Computed values

Mg₂CaAs₂ (P3̄m1), at 4 GPa | LDA | atomic volume 21 Å3/atom [measured: Mg2CaAs2 (P-3m1) at ambient pressure: volume 23.26 Å³/atom (diffraction)]
chalcopyrite LiGaTe2 (I-42d), at 0.5 GPa | LDA | atomic volume 28 Å3/atom
alpha-ThSi2-type LaSi2 (I41/amd) | r²SCAN | atomic volume 22 Å3/atom
body-centered cubic elemental rubidium, at 8 GPa | GGA-PBEsol | atomic volume 41 Å3/atom [measured: Rb (Im-3m) at ambient pressure: volume 88.23 Å³/atom (77 K, diffraction)]
marcasite-type RuP2 (Pnnm) | r²SCAN | atomic volume 15 Å3/atom [measured: volume 14.42 Å³/atom (diffraction)]
InLaGe (P6₃/mmc) | PET-OMAD-S (machine-learned potential) | atomic volume 26 Å3/atom
fluorite-type lutetium dihydride | GGA-PBEsol | atomic volume 10 Å3/atom [measured: volume 10.62 Å³/atom (diffraction)]
BaAg2S2 (I4/mmm) | GGA-PBEsol | atomic volume 22 Å3/atom [measured: BaAg2S2 (P-3m1): volume 23.97 Å³/atom (diffraction)]
zinc-blende beryllium selenide (F4̄3m) | revTPSS | atomic volume 17 Å3/atom
ordered Ga₀.₅In₀.₅N (P3m1) | GGA-PBEsol | atomic volume 13 Å3/atom
Pt₅La (P6/mmm) | PET-OMAD-S (machine-learned potential) | atomic volume 18 Å3/atom [measured: volume 18.42 Å³/atom (diffraction)]
γ-copper monobromide | GGA-PBEsol | atomic volume 22 Å3/atom [measured: volume 23.03 Å³/atom (diffraction)]
rhombohedral elemental antimony (R3̄m), -0.75% biaxial strain in the (10-10) plane | GGA-PBEsol | atomic volume 30 Å3/atom [measured: unstrained Sb (R-3m): volume 30.14 Å³/atom (diffraction)]
ordered RbBr₀.₅Cl₀.₅ (P4/mmm) | GGA-PBEsol | atomic volume 38 Å3/atom
RbO₂ (rubidium hyperoxide) (I4/mmm) | PET-OMAD-S (machine-learned potential) | atomic volume 19 Å3/atom [measured: volume 21.23 Å³/atom (diffraction)]
inverse perovskite InSc₃C | rev-vdW-DF2 | atomic volume 19 Å3/atom
antifluorite dilithium selenide, at 3 GPa | PW91 | atomic volume 17 Å3/atom [measured: Li2Se (Fm-3m) at ambient pressure: volume 18.05 Å³/atom (diffraction)]
ordered InSb₀.₇₅As₀.₂₅ (P4̄3m) | PET-OMAD-S (machine-learned potential) | atomic volume 33 Å3/atom
Al₃Pt₂ (P3̄m1), +1% uniaxial strain along [0001] | MEAM (force field) | atomic volume 16 Å3/atom
rock-salt tantalum(IV) carbide | GGA-PBE | atomic volume 11 Å3/atom [measured: volume 11.04 Å³/atom (diffraction)]
rock-salt CaS (Fm-3m) | GGA-PBEsol | atomic volume 22 Å3/atom [measured: volume 23.03 Å³/atom (diffraction)]
Cd₂SrAs₂ (P3̄m1) | LDA | atomic volume 24 Å3/atom
Mg₃STe₂ (I4̄m2) | PET-MAD-S 1.6+D3(BJ) (machine-learned potential) | atomic volume 29 Å3/atom
AlNbTiC (P6̄m2) | r²SCAN | atomic volume 14 Å3/atom